DFT results

Q: What does PBE give for ScInN2 (Imma)?
A: The volume is 12.3 Å³/atom.

Q: What does LAK give for cubic perovskite KNbO3 (+1.5% biaxial strain in the (001) plane)?
A: The volume is 13.7 Å³/atom.
Experiment gives unstrained KNbO3 (P4mm) a volume of 12.98 Å³/atom (diffraction).

Q: What does LAK give for RuO2 (P42/mnm) (at 9 GPa)?
A: The volume is 10.5 Å³/atom.
Measurements on RuO2 (P42/mnm) at ambient pressure find a volume of 10.45 Å³/atom (diffraction).

Task: estimate the PBEsol result for PtNi4Zn5 (C2/m) (+3% uniaxial strain along [100]).
Answer: volume 12.2 Å³/atom

Task: estimate the PET-OMAD-S+D3(BJ) (machine-learned potential) result for cubic Ag2O.
Answer: volume 16.9 Å³/atom
As measured, it has a volume of 17.98 Å³/atom (diffraction).

Q: What does SevenNet-l3i5 (machine-learned potential) give for Fe5Co2Pt2Ni (P4/mmm) (+2% uniaxial strain along [110]) (remark: doubtful: it relaxed to a cell whose proportions differ from the given one's by over 8%)?
A: The volume is 12.5 Å³/atom.

Q: What does MACE-MPA-0 (machine-learned potential) give for Ni2CuSn (Ama2) (-0.5% biaxial strain in the (001) plane)?
A: The volume is 13.3 Å³/atom.
In the lab, unstrained Ni2CuSn (Fm-3m) shows a volume of 13.05 Å³/atom (diffraction).

Task: estimate the PBE result for Pt2Cu3Al5 (P4/mmm) (+1.5% biaxial strain in the (001) plane).
Answer: volume 14.2 Å³/atom

Q: What does GFN1-xTB (tight binding) give for Si5C3Ge2 (Imm2) (remark: doubtful: it relaxed to a cell whose proportions differ from the given one's by over 8%)?
A: The volume is 15.7 Å³/atom.

Task: estimate the PBEsol result for Lu2CoIn3 (P63/mmc) (+2.4% uniaxial strain along [0001]).
Answer: volume 20.9 Å³/atom

Q: What does PBEsol give for Sc5Al2P7 (C2/m) (+1% biaxial strain in the (010) plane)?
A: The volume is 17.9 Å³/atom.

Q: What does PET-MAD-S 1.6+D3(BJ) (machine-learned potential) give for AlBNAs (P-6m2)?
A: The volume is 15.7 Å³/atom.